DFT results

When Ra₂SrSeS₂ (C2/c, No. 15) is calculated with GGA-PBEsol (remark: doubtful), the mean electron mass is 0.42 m_e.
We ran r2SCAN+D3(BJ)-ATM on Ti₂CGe MAX phase (+1.5% (10-10) biaxial strain) and found that its density of states within about 0.2 eV of the Fermi level is 0.398 states/eV per atom, its energy relative to the unstrained cell is 6.579 meV/atom and its mean in-plane stress, positive in tension is 5.188 GPa.
We ran GGA-PBEsol on ZnHgSe₂ (Cm, No. 8) (+2% strain applied along the [001] axis) (remark: without LO-TO splitting) and found that its top optical phonon is 204 cm-1.
We ran HSE on ZrVSn (I4/mmm, No. 139) and found that its volume is 19.3 Å³/atom.
We ran PET-MAD-S 1.6 (machine-learned potential) on CaYIr₂Ga (Imm2, No. 44) ([001], [100] shear strain component = +3%) (remark: without LO-TO splitting) and found that its top optical phonon is 231 cm-1.
When BaMgSe₂ (Pmmn, No. 59) is calculated with GGA-PBEsol, the bulk modulus is 45 GPa.
We ran HSE on ZrNbAlC (P-3m1) and found that its volume is 15.7 Å³/atom.
We ran PET-MAD-S 1.6 (machine-learned potential) on La₆AsP₂Sb₃ (C2/m, No. 12) and found that its energy of formation is -1.64 eV/atom.
When Nb3MoCo2 (Fmm2) is calculated with GGA-PBEsol, the lowest optical phonon at the zone centre (negative if imaginary) is 125.6 cm⁻¹, the electron-phonon coupling constant λ is 0.497 and the electrons' mean free path at 300 K is 2.825 nm.
We ran GGA-PBEsol on Rb2SeI4 (I4/mmm) and found that its hole mass (harmonic mean over directions) is 3.455 m_e, its shear modulus (Hill average) is 5.16 GPa, its Young's modulus (Hill average) is 12.94 GPa, its elastic constant C11 is 18.48 GPa and its elastic constant C12 is 4.47 GPa.
We ran GGA-PBEsol on CsPbBr3 (R-3c) (-1.5% biaxial strain in the (0001) plane) and found that its volume is 39.2 Å³/atom. Experiment gives unstrained CsPbBr3 (Pnma) a volume of 39.66 Å³/atom (293 K, diffraction).
When HfPdAgSi₂ (I-4m2, No. 119) (lattice parameters set to HfPdCuSi₂ values) is calculated with r²SCAN, the resistivity times mean free path, ρλ (along c) is 13.44 10⁻¹⁶ Ω m².
We ran AM05 on VAl₂W₃ (P4/mmm, No. 123) and found that its volume is 14.7 Å³/atom.
When ZrWGeSi3 (P4mm) is calculated with r²SCAN, the volume is 15.3 Å³/atom.
We ran r²SCAN on SrAu₅ (P6/mmm, No. 191) (lattice parameters set to SrPt₅ values) and found that its lowest optical phonon at the zone centre (negative if imaginary) is 26.43 cm⁻¹.
When CaSrAgGa (F-43m) is calculated with PET-OMAD-S (machine-learned potential), the shear modulus (Hill average) is 15.11 GPa, the Young's modulus (Hill average) is 39.60 GPa, the elastic constant C11 is 44.64 GPa, the elastic constant C12 is 29.78 GPa, the elastic constant C44 is 24.22 GPa and the Poisson's ratio (Hill average) is 0.310.